Computed values

Crystal & Symmetry & System & Method & Calculated band gap [eV] & experiment \\
\hline
ordered In$_{0.5}$Al$_{0.5}$Se(100) surface & P$\bar{1}$ & d$_{slab}$ = 14.8 Å & HISS & 1.56 & - \\
Ag-In-Bi compound AgInBi & Immm & (100)-oriented surface, d$_{slab}$ = 8.3 Å & MS1 & 0.00 & - \\
Ag2Cu3 & R-3m & (10-11) surface, 7.0 Å film & vdW-DF-cx & 0.00 & - \\
barium magnesium fluoride BaMgF$_{4}$ & Cmc2$_{1}$ & - & BEEF-vdW & 7.35 & optical gap = 9.5 eV (absorption onset from transmission and excitation spectra) \\